Calculations on Na [Im-3m] with r²SCAN+D3 yield an a of 4.166 angstrom. When it is measured, a = 4.291 Å (bcc). Calculations on hafnium nickel tin half-Heusler with rVV10 yield an a of 6.156 angstrom. Measurements on it find a = 6.076 Å (laboratory powder XRD). Calculations on Y3Fe5O12 [Ia-3d] with r²SCAN+D3 yield an a of 12.323 angstrom. When it is measured, a = 12.376 Å (garnet, 0 K). With DFT-r2SCAN, we obtain for hexagonal sodium antimonide [P63/mmc] an a of 5.340 angstrom and a c of 9.494 angstrom. In the lab, it shows a = 5.36, c = 9.5 Å (α, hexagonal). With r²SCAN+rVV10, we obtain for tetragonal La4InSbS9 [P41212] an a of 10.283 angstrom and a c of 28.308 angstrom. In the lab, it shows a = 10.273, c = 28.312 Å (293 K, diffraction). With r²SCANh, we obtain for rutile NiF2 [P42/mnm] an a of 4.642 angstrom and a c of 3.061 angstrom. When NiF2 (P42/mnm) is measured, a = 4.65, c = 3.084 Å (diffraction). With BEEF-vdW, we obtain for tetragonal barium carbide an a of 4.420 angstrom and a c of 7.262 angstrom. As measured, it has a = 4.4, c = 7.06 Å (C11 type). With r²SCANh, we obtain for cubic gadolinium gallium garnet [Ia-3d] an a of 12.349 angstrom. In the lab, Gd3Ga5O12 (Ia-3d) shows a = 12.376 Å (garnet, high-purity stoichiometric). Calculations on YbP [Fm-3m] with DFT (LDA) yield an a of 5.450 angstrom. As measured, YbP (Fm-3m) has a = 5.555 Å (NaCl type). Calculations on Magnéli phase V5O9 with revTPSS yield an a of 5.489 angstrom, a b of 7.021 angstrom, a c of 8.370 angstrom, a lattice angle α of 69.19 °, an angle between the a and c axes of 75.04 ° and a unit-cell parameter γ of 70.49 °. In experiments on it, a = 5.47 Å (four-circle X-ray diffraction, on the paper's own axes). Calculations on PbHfO3 [Pbam] with MS2 yield an a of 5.839 angstrom, a b of 11.692 angstrom and a c of 8.155 angstrom. Experimentally, PbHfO3 (Pbam) has a = 5.858, b = 11.722, c = 8.225 Å (diffraction, on the paper's own axes). With BLYP, we obtain for AgInTe2 [I-42d] an a of 6.732 angstrom and a c of 13.305 angstrom. In experiments on AgInTe2 (I-42d), a = 6.44, c = 12.634 Å (experiment). With BLYP, we obtain for orthorhombic Cs2Cd3Te4 [Ibam] an a of 7.154 angstrom, a b of 13.758 angstrom and a c of 16.349 angstrom. Experiment gives Cs2Cd3Te4 (Ibam) a = 6.667, b = 13.01, c = 15.39 Å (diffraction, on the paper's own axes). With DFT-r2SCAN, we obtain for cubic Laves phase YFe2 an a of 7.351 angstrom. When it is measured, a = 7.357 Å (Laves phase, X-ray powder diffraction). Calculations on monoclinic phosphorus pentaselenide [P21/c] with DFT-PBE yield an a of 7.207 angstrom, a b of 22.383 angstrom, a c of 6.226 angstrom and an angle between the a and c axes of 114.49 °. Calculations on rocksalt strontium telluride with vdW-DF-cx yield an a of 6.628 angstrom. When it is measured, a = 6.65 Å (rock salt). With rVV10, we obtain for B1 cesium fluoride an a of 5.989 angstrom. As measured, CsF (Fm-3m) has a = 6.014 Å (NaCl structure, 298 K). Calculations on LaPt [Cmcm] with vdW-DF3-opt2 yield an a of 3.951 angstrom, a b of 11.091 angstrom and a c of 4.541 angstrom. As measured, LaPt (Cmcm) has a = 3.974, b = 11.037, c = 4.558 Å (on the paper's own axes). Calculations on spinel MnV2O4 with B3LYP yield an a of 8.578 angstrom. Measurements on it find a = 8.51 Å (spinel). Calculations on stage-1 rubidium graphite with RPBE yield an a of 4.995 angstrom, a b of 8.656 angstrom and a c of 23.788 angstrom. When it is measured, a = 4.94, c = 22.73 Å (KC8 type, on the paper's own axes). With revPBE+D3, we obtain for tetragonal lanthanum copper oxyselenide [P4/nmm] an a of 4.021 angstrom and a c of 8.575 angstrom. In the lab, it shows a = 4.067, c = 8.797 Å (powder, X-ray diffraction). With DFT-HSE06, we obtain for monoclinic potassium tungstate [C2/m] an a of 12.460 angstrom, a b of 6.201 angstrom, a c of 7.614 angstrom and an angle between the a and c axes of 116.23 °. In the lab, K2WO4 (C2/m) shows a = 12.39, b = 6.105, c = 7.56 Å (crystal structure determination, on the paper's own axes). Calculations on LiNbO3-type lithium tantalate with r²SCAN+D4 yield an a of 5.124 angstrom and a c of 13.778 angstrom. In the lab, it shows a = 5.154, c = 13.784 Å (298 K, melt Ta/Li ratio 1.000). Calculations on half-Heusler TiCoSb [F-43m] with DFT-r2SCAN yield an a of 5.853 angstrom. In experiments on it, a = 5.883 Å (C1b half-Heusler, X-ray powder diffraction). Calculations on monoclinic Tl3CuNb2Se12 [P21/c] with MS2 yield an a of 9.702 angstrom, a b of 13.475 angstrom, a c of 16.920 angstrom and an angle between the a and c axes of 118.57 °. With DFT-r2SCAN, we obtain for orthorhombic Cs2CdGe3S8 [P212121] an a of 7.496 angstrom, a b of 12.982 angstrom and a c of 17.227 angstrom. When Cs2CdGe3S8 (P212121) is measured, a = 7.419, b = 12.51, c = 17.084 Å (293 K, diffraction, on the paper's own axes). With DFT-r2SCAN, we obtain for monoclinic RbAuI3 [C2/m] an a of 13.516 angstrom, a b of 7.999 angstrom, a c of 8.834 angstrom and an angle between the a and c axes of 118.03 °. As measured, it has a = 13.447, b = 7.873, c = 8.767 Å (single crystal, 200 K, single-crystal X-ray diffraction, on the paper's own axes). With r²SCAN+D4, we obtain for rocksalt lanthanum nitride an a of 5.291 angstrom. When it is measured, a = 5.286 Å (rock salt). With r²SCAN0, we obtain for BaAg2SnS4 [I222] an a of 6.866 angstrom, a b of 7.198 angstrom and a c of 8.177 angstrom. Measurements on it find a = 6.854, b = 7.127, c = 8.117 Å (diffraction, on the paper's own axes). Calculations on parawollastonite-type cadmium metasilicate with r²SCANh yield an a of 6.961 angstrom, a b of 7.262 angstrom, a c of 15.055 angstrom and an angle between the a and c axes of 94.86 °. When it is measured, a = 6.946, b = 7.256, c = 15.07 Å (on the paper's own axes). With B3LYP, we obtain for β-ferrous sulfate an a of 8.786 angstrom, a b of 6.942 angstrom and a c of 4.878 angstrom. When it is measured, a = 8.704, b = 6.801, c = 4.787 Å (293 K, diffraction, on the paper's own axes). With optB88-vdW, we obtain for spinel zinc chromite an a of 8.354 angstrom. Experiment gives it a = 8.327 Å (spinel, X-ray diffraction).